First-principles data

Crystal	Symmetry	Case	observed	Functional	Remark	Result
Y$_2$KF$_7$	#65	-	-	SevenNet-0+D3(BJ) (machine-learned potential)	-	volume 17 Å³/atom
cubic BZO	-	-	smallest direct gap = 4.89 eV (cubic perovskite, UV-visible transmittance)	SG4	-	theoretical smallest direct gap 3.373 eV
Au$_2$Pt	#12	+2.4% [100] uniaxial strain	-	EAM (force field)	without LO-TO splitting	highest zone-center phonon frequency 137 cm-1
Pd$_2$VAl	#123	-	-	mBEEF	-	volume 14 Å³/atom